1. tetragonal strontium dicarbide: PBE (remark: without LO-TO splitting) highest phonon wavenumber at q = 0 (without LO–TO splitting) 1858 cm⁻¹ [lab value: highest zone-centre phonon = 1852 cm⁻¹ (Raman)]
2. La3Tl (Pm-3m), +1% biaxial strain in the (001) plane: PBEsol density ρ 8.338 g/cm³, mean nearest-neighbor separation 3.511 Å, minimum first-shell distance around La 3.511 Å, maximum distance from La to its first-shell neighbors 3.549 Å, strain along the (001) plane normal -1.175 %
3. 24R-ZnS (R3m), -1.5% biaxial strain in the (11-20) plane: PBE V/N 19.8 Å3/atom [lab value: unstrained ZnS (8-layer polytype, P63mc): volume = 19.71 Å³/atom (diffraction)]
4. HgN2Si (P-6m2, hexagonal): vdW-DF lowest ω_opt(Γ) (< 0 if imaginary) -191.6 cm⁻¹
5. gamma′-CFe4, +1.5% uniaxial strain along [111]: SevenNet-l3i5 (machine-learned potential) V/N 10.8 Å3/atom
6. Ti2ZrMoC4 (C2/m), -1.5% biaxial strain in the (001) plane: r2SCAN V/N 10.6 Å3/atom
7. CNb2Sn MAX phase: PBE lowest ω_opt(Γ) (< 0 if imaginary) 71.61 cm⁻¹
8. BInN2 (P3m1, trigonal): optB88-vdW (remark: without LO-TO splitting) highest phonon wavenumber at q = 0 (without LO–TO splitting) 1112 cm⁻¹
9. indium(I) oxide (Pn-3m, cubic): PBEsol average DOS within approximately ±0.2 eV of the Fermi level 0.547 states/eV per atom
10. Cd4Te3Se (Pm-3m): PBEsol ΔEf -0.29 eV per atom
11. ordered W0.25Mo0.75Te2 (Imm2, orthorhombic), -1.5% biaxial strain in the (010) plane, other dimensions held: rev-vdW-DF2 mean nearest-neighbor separation 2.722 Å, minimum first-shell distance around Te 2.721 Å, maximum distance from Te to its first-shell neighbors 2.727 Å
12. PtS2Se2V, freestanding sheet: PW91 average DOS within approximately ±0.2 eV of the Fermi level 0.382 states/eV per atom, spin polarization around the Fermi energy 78.38 %, maximum site-projected spin moment 1.367 μ_B
13. AlGaNP (R3m, rhombohedral): LDA V/N 15.1 Å3/atom
14. AsGaIn2Sb2 (P3m1, trigonal): PBEsol V/N 30.5 Å3/atom
15. Co4NiPd3 (Amm2, orthorhombic), -2% biaxial strain in the (001) plane: PBEsol maximum distance from Pd to its first-shell neighbors 2.835 Å, strain along the (001) plane normal 2.030 %
16. CuIrNiRu (Pmm2, orthorhombic), -0.5% uniaxial strain along [100]: PET-OMat-S (machine-learned potential) E_strained − E_unstrained 0.336 meV per atom, uniaxial stress (+ tensile, − compressive) -1.682 GPa